DFT results

| compound | symmetry | case | functional | remark | result | measured |
|---|---|---|---|---|---|---|
| BaRhIrGa2 | I-4m2 | - | PBEsol | doubtful | ωp ∥ c 2.615 eV; ρ0 × λ (∥ c) 30.02 10⁻¹⁶ Ω m² | - |
| BaZnSi3 | #107 | - | r²SCAN | doubtful | ωp ∥ c 2.307 eV; ρ0 × λ (∥ c) 52.73 10⁻¹⁶ Ω m² | - |
| VCu3 | I4/mmm | on the lattice of VNi3 | r²SCAN | - | ωp ∥ c 2.504 eV; direction-averaged ρλ 12.70 10⁻¹⁶ Ω m²; bulk resistivity × MFP, basal plane 10.06 10⁻¹⁶ Ω m²; ρ0 × λ (∥ c) 26.76 10⁻¹⁶ Ω m² | - |
| BaNiGe | #129 | constrained to the CaNiGe lattice | r²SCAN | doubtful | ωp ∥ c 2.751 eV | - |
| SrLiO2 | P4/mmm | - | r2SCAN+D3(BJ)-ATM | doubtful | ωp ∥ c 0.681 eV; ρ0 × λ (∥ c) 133.9 10⁻¹⁶ Ω m² | - |
| BaSrIrGa | #160 | - | r²SCAN | doubtful | ωp ∥ c 1.190 eV; ρ0 × λ (∥ c) 84.49 10⁻¹⁶ Ω m² | - |
| ordered Ba0.5Sr0.5ZnGe | #164 | - | r²SCAN | doubtful | ωp ∥ c 0.932 eV; ρ0 × λ (∥ c) 173.0 10⁻¹⁶ Ω m² | - |
| PdCoO2 delafossite | - | under 10 GPa pressure | PBEsol | doubtful: two programs disagree under PBEsol | ωp ∥ c 0.275 eV; ρ0 × λ (∥ c) 3447 10⁻¹⁶ Ω m² | PdCoO2 (R-3m): plasma energy 0.285 eV (along c, at room temperature, from a fit to reflectance spectra, on a single crystal) |
| TiPd2Cu | I4/mmm | - | r²SCAN | doubtful | ωp ∥ c 5.079 eV | - |
| Cd2InN | #166 | constrained to the Mg2InN lattice | r²SCAN | doubtful | ωp ∥ c 3.382 eV; ρ0 × λ (∥ c) 28.83 10⁻¹⁶ Ω m² | - |
| Hf2NbGe | P4/mmm | - | PBEsol | doubtful | ωp ∥ c 3.712 eV; ρ0 × λ (∥ c) 16.21 10⁻¹⁶ Ω m² | - |
| YTi2 | #166 | - | r²SCAN | doubtful | ωp ∥ c 2.454 eV | - |